DFT results

Compound & Symmetry & System & Functional & Remark & Result & expt. \\
\hline
Cs2CaClI3 & #71 & (1 0 0) facet, 10.7 Å slab & WC & - & computed band gap 3.72 eV & - \\
BaSrNiMoO6 & #216 & - & HSEsol & - & computed widest gap near the Fermi level 3.005 eV; computed gap between filled and empty levels 3.005 eV; largest spin moment on one atom 1.720 μB & - \\
ErPdBi & #216 & - & HSE12s & - & computed band gap 0.00 eV & - \\
Mg3Ir2CuIn3 & #189 & (10-10) facet, 6.6 Å slab & TM & - & work function 4.07 eV & - \\
Ge3Te4 & #166 & Sn-on-Ge substitution (site 1 of 2), 1 of 12 replaced & PET-OMat-S (machine-learned potential) & doubtful: it includes the strain energy of another functional's geometry & substitution energy -0.43 eV & - \\
FeGe2 & I4/mcm & Ta substituting for Ge, 1 in 16 & PBEsol+DMFT & - & largest lasting moment of a d shell in the paramagnet 1.049 μB; largest instantaneous moment of a d shell 1.949 μB & - \\
Ti5CuSb2 & #15 & Zn-on-Cu substitution, 1 of 4 replaced & HSE06 & - & substitution energy -0.54 eV & - \\
Ti3Cr2N5 & #71 & (0 0 1) facet, 14.6 Å slab & r2SCAN & - & work function 3.36 eV & - \\
LaAuZnAs2 & #156 & - & PBEsol & - & lowest optical phonon at the zone centre (negative if imaginary) 43.50 cm⁻¹ & - \\
Mg2NiS2O2 & #65 & - & BEEF-vdW & - & volume 13.5 Å³ per atom & - \\
Ag2MoBr6 & #148 & 2D slab, 1 ML & optB86b-vdW+SOC & - & density of states within about 0.2 eV of the Fermi level 0.634 states/eV per atom; largest spin moment on one atom 1.811 μB; largest orbital moment on one atom, in size 0.080 μB & - \\
Ti6Bi2As & #157 & neutral Bi vacancy, relative to the pure elements, supercell of 27 atoms & PBEsol & - & defect formation energy 2.95 eV & - \\
AgBC4P4 & #215 & - & LDA & - & computed band gap 2.80 eV & - \\
Mn2IrSi & #216 & (1 1 0) facet, 8.1 Å slab & PBEsol & doubtful & surface energy 2.47 J/m² & - \\
tetragonal SrHfO3 & - & Ti-on-Hf substitution, 1 of 6 replaced & PBEsol & - & computed widest gap near the Fermi level 2.857 eV; computed gap between filled and empty levels 2.857 eV & undoped SrHfO3 (cubic perovskite, Pm-3m): band gap 6.1 eV \\
CaPb2Te3 & #71 & (0 1 0) facet, 9.6 Å slab & r²SCAN+rVV10 & - & ionization potential 4.65 eV & - \\
LaCu4Ga6 & #187 & neutral Cu vacancy (9-fold site), relative to the pure elements, supercell of 33 atoms & PET-OMat-S (machine-learned potential) & - & defect formation energy 0.38 eV & - \\
Gd2CuO4 & #139 & - & PBEsol+SOC & - & density of states within about 0.4 eV of the Fermi level 0.184 states/eV per atom; largest spin moment on one atom 6.730 μB; largest orbital moment on one atom, in size 0.018 μB & - \\
RbBeF3 & #19 & (0 0 1) facet, 18.8 Å slab & r2SCAN & - & surface energy 0.16 J/m² & - \\
ilmenite-type MgGeO3 & R-3 & - & AM05 & - & hole mass (harmonic mean over directions) 1.966 m_e & - \\
orthorhombic CuGeO3 & Pmma & Sb substituting for Ge, 25% Sb & HSE06+D3(BJ) & not the ground state; doubtful: the moment doesn't fit the electron count, so bands are partly filled on this k-mesh & computed widest gap near the Fermi level 1.677 eV; computed gap between filled and empty levels 0.000 eV; net spin moment of the cell 3.249 μB; largest spin moment on one atom 0.705 μB & undoped CuGeO3 (Pmma): optical gap 3.5 eV (roughly, at an unstated temperature, from the absorption edge) \\
Ti4InGa & #12 & (1 0 0) facet, 13.5 Å slab & HSE06 & doubtful: it includes the strain energy of another functional's geometry & surface energy 2.48 J/m² & - \\
YFe2GeP & #107 & (1 0 0) facet, 7.7 Å slab & PBEsol & - & surface energy 2.28 J/m² & - \\
TlSnCl3 & #161 & - & revM06 & - & computed widest gap near the Fermi level 5.026 eV; computed gap between filled and empty levels 5.026 eV & - \\
Rh3Pt5 & #139 & - & PET-OMAD-S (machine-learned potential) & - & bulk modulus 267 GPa & - \\
As2Se3 & C2/m & Ga substituting for As (3-fold site), 1 in 12 & rVV10 & - & substitution energy -0.47 eV & - \\
AuIn2Sn2Sb & R-3m & (10-10) surface, 9.2 Å film & WC & doubtful: it includes the strain energy of another functional's geometry & surface energy 0.52 J/m² & - \\
Pd8AuSn2 & C2/m & - & PBEsol & - & bulk modulus 173 GPa & - \\
Zr2VFe3 & #166 & Cu-on-Fe substitution, 1 of 12 replaced & r2SCAN & doubtful & density of states within about 0.4 eV of the Fermi level 0.854 states/eV per atom; spin polarisation near the Fermi level -1.94 %; net spin moment of the cell 9.995 μB; largest spin moment on one atom 1.960 μB & - \\
Sr5Se4Te & #87 & (1 0 0) facet, 9.9 Å slab & GAM & - & computed smallest direct gap 2.169 eV & - \\
Bi2SSe2 & #12 & - & GW (G₀W₀@r²SCAN) & - & computed widest gap near the Fermi level 0.811 eV; computed gap between filled and empty levels 0.811 eV & - \\
Y2NCl3 & #60 & O-on-Cl substitution (3-fold site), 1 of 12 replaced & vdW-DF-cx & doubtful: the run may have ended in a false, metastable or unconverged electronic or spin state & net spin moment of the cell 0.013 μB; largest spin moment on one atom 0.037 μB & - \\